EV93 predicts that substitutional fluorine on the oxygen site (6-fold site) in tetragonal strontium titanate [I4/mcm, No. 140] (F doping level: 4.17%) (remark: doubtful: the moment doesn't fit the electron count, so bands are partly filled on this k-mesh) has a calculated largest eigenvalue gap in the neighborhood of the Fermi level of 2.132 eV and a calculated highest occupied to lowest unoccupied eigenvalue gap of 0.000 eV. Experimentally, undoped SrTiO3 (perovskite, I4/mcm) has a band gap of 3.26 eV (single crystal, 3 K, optical absorption).

HSE06 hybrid DFT predicts that LiCu3TiTe4 [P-43m] has a calculated largest eigenvalue gap in the neighborhood of the Fermi level of 1.785 eV and a calculated highest occupied to lowest unoccupied eigenvalue gap of 1.785 eV. When LiCu3TiTe4 (P-43m) is measured, the band gap is 1.34 eV (powder, diffuse reflectance).

HSE06 hybrid DFT predicts that substitutional chlorine on the sulfur site in monoclinic MgCu$_2$SiSSe$_3$ [Cm, No. 8] (1/4 substitution) has a calculated largest eigenvalue gap in the neighborhood of the Fermi level of 1.175 eV, a calculated highest occupied to lowest unoccupied eigenvalue gap of 1.175 eV, a net magnetic moment of the simulation cell (spin only) of 1 Bohr magnetons and a largest atomic spin magnetic moment of 0.249 Bohr magnetons.

HSE06 hybrid DFT predicts that hexagonal Y$_3$CuSiSe$_7$ [P6$_3$, No. 173] has a calculated largest eigenvalue gap in the neighborhood of the Fermi level of 2.433 eV and a calculated highest occupied to lowest unoccupied eigenvalue gap of 2.433 eV.

MGGAC gives monoclinic AlB$_2$N$_3$ [Pm, No. 6] a calculated largest eigenvalue gap in the neighborhood of the Fermi level of 4.210 eV and a calculated highest occupied to lowest unoccupied eigenvalue gap of 4.210 eV.

r2SCAN meta-GGA gives substitutional hafnium on the lutetium site in monoclinic Sr$_2$LuBiO$_6$ [P2$_1$/c, No. 14] (1/4 substitution) a calculated largest eigenvalue gap in the neighborhood of the Fermi level of 2.251 eV and a calculated highest occupied to lowest unoccupied eigenvalue gap of 0.000 eV.

GGA-PBEsol predicts that substitutional sulfur on the oxygen site in rhombohedral Ca$_2$BiSbO$_6$ [R$\bar{3}$, No. 148] (S doping level: 2.38%) has a calculated largest eigenvalue gap in the neighborhood of the Fermi level of 2.437 eV and a calculated highest occupied to lowest unoccupied eigenvalue gap of 2.437 eV.

DD-RSH-CAM gives a neutral interstitial hydrogen atom in ζ-vanadium pentoxide (42-atom supercell) (remark: doubtful) a calculated largest eigenvalue gap in the neighborhood of the Fermi level of 3.785 eV. Measurements on undoped V2O5 (orthorhombic layered (Pmmn)) find an optical gap of 2.3 eV (single crystal, 300 K, transmission EELS).